CuC5O2N2H3Br (Pmc21): theory against experiment

Volume: calculated: r2SCAN+rVV10 11.95 Å³/atom | measured: 12.54 Å³/atom (293 K, diffraction)